DFT (PBE) gives O-site N (next to 1 W) in tetragonal WMoO$_6$ (P4mm) (sublattice concentration 1/24) an a of 5.327 Å, a cell parameter along the c axis of 4.075 Å, a mean dopant–nearest-neighbour distance of 1.793 Å and a relative change in volume per atom of -0.020 %. DFT (PBEsol) gives Sc-site Ga (site 1 of 3) in monoclinic YSc$_5$N$_6$ (P2/m) (sublattice concentration 1/10) an a of 5.552 Å, a lattice parameter b of 3.201 Å, a cell parameter along the c axis of 7.831 Å, an average bond length at the dopant site (6 nearest neighbors) of 2.229 Å and a relative change in volume per atom of -0.963 %. DFT (PBE) predicts that Cl substituting for O (site 3 of 10) in Ta3VO10 (Pm) (10% Cl) has an a of 3.904 Å, a lattice parameter b of 3.916 Å, a cell parameter along the c axis of 12.93 Å, an average bond length at the dopant site (3 nearest neighbors) of 2.446 Å and a relative change in volume per atom of 2.636 %. DFT (LDA) predicts that hexagonal Ta$_2$NbN$_3$ (P$\bar{6}$) has an a of 5.165 Å and a cell parameter along the c axis of 2.880 Å. Measurements on MoP2 (Cmc21) find a = 3.145, b = 11.184, c = 4.984 Å (X-ray powder diffraction, on the paper's own axes). DFT (PBEsol) gives MoP2 (Cmc21) an a of 3.125 Å, a lattice parameter b of 11.15 Å, a cell parameter along the c axis of 4.957 Å, a theoretical density of 6.071 g/cm³, a mean NN distance of 2.267 Å and a closest atom–atom distance of 2.166 Å. DFT (PBE) gives a sheet of Hf2ZrS6 an a of 3.662 Å, a lattice parameter b of 19.02 Å and a thickness t measured between outermost atomic centres of 2.897 Å. DFT (PBE) gives Si-site Mn in hexagonal Ge$_5$Si (P6$_3$mc) (sublattice concentration 1/6) an a of 4.032 Å, a cell parameter along the c axis of 19.89 Å, an average bond length at the dopant site (4 nearest neighbors) of 2.448 Å and a relative change in volume per atom of 0.140 %. DFT (PBE) predicts that rhombohedral Sr$_2$Cl$_2$BrI (R3m) has an a of 4.827 Å, a cell parameter along the c axis of 31.80 Å, a theoretical density of 3.517 g/cm³, a mean NN distance of 3.055 Å and a closest atom–atom distance of 2.938 Å.